According to hybrid DFT (HSE06), Nb6CuAsP in #174 has a mean atomic volume of 16.3 Å³ per atom.

According to DFT (r2SCAN), CaMg5InGa in #15 has a mean atomic volume of 23.7 Å³ per atom.

According to DFT (r2SCAN), CsRbAuP in #40 has a mean atomic volume of 33.5 Å³ per atom.

At the DFT (r2SCAN) level, γ-ZrH in P42/mmc shows a mean atomic volume of 13.1 Å³ per atom. As measured, it has a volume of 13.01 Å³/atom (diffraction).

At the PET-OMat-S (machine-learned potential) level, Mn2CoCu3Ni2 in Fmmm shows a mean atomic volume of 11.8 Å³ per atom.

According to hybrid DFT (HSE06), ordered Mg0.4Zn0.6S in #119 has a mean atomic volume of 21.0 Å³ per atom.

According to DFT (r2SCAN), YCuHf2N4 in Cmcm has a mean atomic volume of 12.0 Å³ per atom.

At the rev-vdW-DF2 level, V3TeSe in #63 (remark: doubtful: it relaxed to a cell whose proportions differ from the given one's by over 8%) shows a mean atomic volume of 18.1 Å³ per atom.

According to DFT (r2SCAN), LaPbO2Cl in #11 has a mean atomic volume of 22.7 Å³ per atom.

According to DFT (r2SCAN), InZnVF6 in #149 has a mean atomic volume of 16.0 Å³ per atom.

According to SCAN+rVV10, Pd3Pt3AlIn in #12 has a mean atomic volume of 14.9 Å³ per atom.

At the DFT (r2SCAN) level, Cu2Ag3PdSn2 in #6 shows a mean atomic volume of 16.8 Å³ per atom.

According to vdW-DF-cx, Pb2CdSnTe4 in #123 has a mean atomic volume of 32.2 Å³ per atom.

At the PET-OMAD-S+D3(BJ) (machine-learned potential) level, AuGaTe2 in Ibam (remark: doubtful: it relaxed to a cell whose proportions differ from the given one's by over 8%) shows a mean atomic volume of 25.0 Å³ per atom.

According to DFT (PBEsol), Pd5Sn in Cmmm has a mean atomic volume of 15.3 Å³ per atom.

According to DFT (r2SCAN), Rb2KRhCl6 in #164 has a mean atomic volume of 33.0 Å³ per atom.

According to PET-OMat-S (machine-learned potential), Mg2Sc2Ag3 in #166 has a mean atomic volume of 21.1 Å³ per atom.

According to DFT (r2SCAN), Ti3VN4 in #65 has a mean atomic volume of 9.3 Å³ per atom.

At the PET-OMat-S (machine-learned potential) level, Ti4VIr3 in #139 shows a mean atomic volume of 14.9 Å³ per atom.

At the DFT (PBEsol) level, Au4ZnCdSi2Se8 in #6 shows a mean atomic volume of 23.8 Å³ per atom.

At the SevenNet-l3i5 (machine-learned potential) level, Zr2TiGaC in #63 shows a mean atomic volume of 16.9 Å³ per atom.

At the PET-MAD-S 1.6 (machine-learned potential) level, Ti2TaNbMo12 in #139 shows a mean atomic volume of 15.9 Å³ per atom.

At the PET-OMat-S+D3(BJ) (machine-learned potential) level, SbS2 in C2/m shows a mean atomic volume of 22.7 Å³ per atom.

According to DFT (r2SCAN), BaPd2Au in R-3m has a mean atomic volume of 24.7 Å³ per atom.